First-principles data

Crystal & Space group & System & Method & Remark & Result & measured \\
\hline
C₄Cl₃CoGeO₄ & R3 & - & DD-r2SCANH & - & theoretical smallest direct gap 6.749 eV & - \\
Cu₃Sr & R3̄m & - & PET-OMat-S (machine-learned potential) & - & elastic constant C44 12.18 GPa; Poisson's ratio (Hill average) 0.314; longitudinal speed of sound in a polycrystal 3.807 km/s; transverse speed of sound in a polycrystal 1.983 km/s; elastic Debye temperature 243.3 K & - \\
ClHMg & P6₃/mmc & - & B3LYP & - & theoretical smallest direct gap 4.718 eV & - \\
Ag₃Co₄Ru & Pmmm & - & r2SCAN & - & magnetic moment 1.2 μB per atom & - \\
PbTe₄Zn₃ & P4̄3m & - & PBEsol & - & density 5.908 g/cm³; mean distance to the nearest neighbour 2.718 Å; lattice constant a 6.356 Å; mean distance from the Zn site to its 4 nearest neighbours 2.673 Å & - \\
BeSnPBi & Cc & - & vdW-DF2 & - & volume 27 Å³ per atom & - \\
BMn₂ & I4/mcm & +1.5% biaxial strain in the (001) plane & PBEsol & - & volume 9 Å³ per atom & unstrained BMn2 (I4/mcm): volume 9.29 Å³/atom (diffraction) \\
AgF₃Na₂ & P3̄m1 & - & r2SCAN & - & formation energy -2.4 eV per atom & - \\
tetragonal CdCu₂GeSe₄ & - & - & r2SCAN & - & volume 23 Å³ per atom & - \\
AsBa₂Ge₂P₃ & C2 & -0.8% uniaxial strain along [001] & HSE06 & - & longest distance from P to its first shell of neighbours 2.338 Å; mean transverse strain 0.310 % & - \\
AuI₄Tl & C2/m & - & r2SCAN & - & volume 42 Å³ per atom & - \\
Al₅As₄In₂P₃ & R3m & at 1 GPa & r2SCAN & - & volume 23 Å³ per atom & - \\
OSc₂Ti & P6₃/mmc & on the lattice of Sc2ZrO & r2SCAN & - & density of states within about 0.2 eV of the Fermi level 0.931 states/eV per atom & - \\
AsIn₂P & P4/mmm & +2.25% shear strain between [001] and [110] & r2SCAN & doubtful: the k-mesh, or the interpolation on it, may be too coarse & energy relative to the unstrained cell 0.495 meV/atom; shear stress 0.461 GPa & - \\
C₂O₆S₂Sb₂ & C2/c & at 6 GPa & rVV10 & doubtful & electron effective mass 1.17 electron masses & - \\
FeNiPd₂ & P4/mmm & +2% biaxial strain in the (001) plane & HSE06 & - & density of states within about 0.2 eV of the Fermi level 0.476 states/eV per atom; spin polarisation near the Fermi level -56.68 %; largest spin moment on one atom 3.696 μB & - \\
BrCN & I4mm & - & PET-MAD-S 1.6+D3(BJ) (machine-learned potential) & - & elastic constant C11 4.97 GPa; elastic constant C12 6.03 GPa; elastic constant C13 1.04 GPa; elastic constant C33 78.33 GPa; elastic constant C44 -2.05 GPa & - \\
Fe₆O & P3̄1m & - & TM & - & formation energy -0.1 eV per atom & - \\
Br₂Ga & C2/m & at 6 GPa & GW (G0W0 from r2SCAN) & - & onset of strong absorption (10 per μm) 4.895 eV; reflectance at 589 nm 13.00 %; refractive index at 589 nm 2.128; extinction coefficient at 589 nm 0.000; refractive index at 193 nm 2.510; extinction coefficient at 193 nm 0.988 & - \\
CsMg3ZnSbAs2 & Pmm2 & - & PET-OMat-S (machine-learned potential) & - & volume 29 Å³ per atom & - \\
CaCoFeGe2 & I-4m2 & - & PBEsol & - & magnetic moment 0.1 μB per atom & - \\
FeTi₅ & Cmmm & - & PBEsol & - & shear modulus (Hill average) 56.64 GPa; Young's modulus (Hill average) 149.1 GPa; Poisson's ratio (Hill average) 0.316; longitudinal speed of sound in a polycrystal 6.260 km/s; transverse speed of sound in a polycrystal 3.245 km/s; elastic Debye temperature 436.6 K & - \\
C₆N₆PtRb₂ & P3̄1m & - & evGW@r2SCAN & - & theoretical smallest direct gap 10.37 eV & - \\
BaO₉Sr₂Ti₃ & P3̄m1 & - & SevenNet-0 (machine-learned potential) & - & shear modulus (Hill average) 98.15 GPa; Young's modulus (Hill average) 245.4 GPa; elastic constant C11 297.3 GPa; elastic constant C12 98.51 GPa; elastic constant C13 96.74 GPa; elastic constant C33 296.5 GPa & - \\
AlAsGaP & P3m1 & +3% biaxial strain in the (0001) plane, other dimensions held & DD-PBE0 & - & theoretical smallest direct gap 1.263 eV & - \\
In5AlP6 & Pm & +1.5% biaxial strain in the (010) plane & PBEsol & - & hole mass (harmonic mean over directions) 0.145 m_e; energy relative to the unstrained cell 4.564 meV/atom; mean in-plane stress, positive in tension 1.986 GPa & - \\
Ca₂F₂O & P3̄m1 & - & AFQMC & - & cohesive energy 5.361 eV/atom & - \\
CoFe₄Si₂ & R3̄m & - & MACE-MPA-0 (machine-learned potential) & - & elastic constant C44 71.77 GPa; Poisson's ratio (Hill average) 0.284; longitudinal speed of sound in a polycrystal 6.133 km/s; transverse speed of sound in a polycrystal 3.367 km/s; elastic Debye temperature 504.4 K & - \\
Mg2NiO4 & Cmmm & - & RS-DDH & - & theoretical band gap 3.2 eV & - \\
CuFe₄V₅ & P4/mmm & - & PBEsol+DMFT & - & largest lasting moment of a d shell in the paramagnet 0.508 μB; largest instantaneous moment of a d shell 1.988 μB; mass enhancement of the quasiparticles 1.549 & - \\
Co₂MgNb & Fm3̄m & - & r2SCAN & - & density 7.163 g/cm³; mean distance to the nearest neighbour 2.606 Å; lattice constant a 6.018 Å; mean distance from the Nb site to its 8 nearest neighbours 2.606 Å & - \\
Ge₃La₃Ru₂ & C2/m & +2% biaxial strain in the (010) plane & PBEsol & - & volume 23 Å³ per atom & - \\